## CaBiTe3 in C2/m
PBEsol results
theoretical band gap: 0.39 eV

## In₂AlMg in #119, -3% (001) biaxial strain
HSE06 results
theoretical band gap: 0.00 eV

## ordered Cd₀.₅Zn₀.₅Se in #115, +1% (001) biaxial strain
r2SCAN results
theoretical band gap: 1.30 eV
experimental value: unstrained Cd0.5Zn0.5Se (alloy, F-43m): band gap = 2.1 eV (experimental value quoted from Adachi's 2009 compilation)

## RuMo₃ in #10, using the Mo₃Ag cell parameters
AM05 results
theoretical band gap: 0.00 eV
experimental value: unstrained RuMo3 (phase not stated): band gap = 0 eV (a metal, no gap)